DFT results

crystal	space group	system	experiment	functional	cell volume per atom [A^3/atom]
LiYSe<sub>2</sub>	I4<sub>1</sub>/amd	-	-	PET-OMat-S (machine-learned potential)	23.4
Li<sub>3</sub>AlGa<sub>2</sub>O<sub>6</sub>	C2/m	-	-	DFT (PBEsol)	8.6
HfTaCSb	P-6m2	-	-	PET-OMat-S (machine-learned potential)	16.7
TaNi<sub>2</sub>Si<sub>2</sub>	I4/mmm	-	-	DFT (PBEsol)	12.6
SnSe	I4/mmm	at 2 GPa	SnSe (Fm-3m) at ambient pressure: volume = 27.27 Å³/atom (diffraction)	r²SCAN+rVV10	26.9
AuCu2VSe4	P-42m	-	-	PET-MAD-S 1.6 (machine-learned potential)	23.2
InBPSb	Pmm2	-	-	PET-OMat-S (machine-learned potential)	21.5
Cd4SSe3	Pmn21	at 4.5 GPa	-	DFT (PBEsol)	25.4
WIrRh2	Cmcm	-	-	r2SCAN meta-GGA	14.2
HfZrMn<sub>2</sub>Fe<sub>2</sub>P<sub>4</sub>	C222	-	-	DFT (PBEsol)	12.6
Al<sub>3</sub>As<sub>2</sub>Sb	Imm2	biaxially strained by +1.5% in the (010) plane	-	SCAN+rVV10	25.3
IrWO<sub>4</sub>	I4<sub>1</sub>md	-	-	r2SCAN meta-GGA	11.1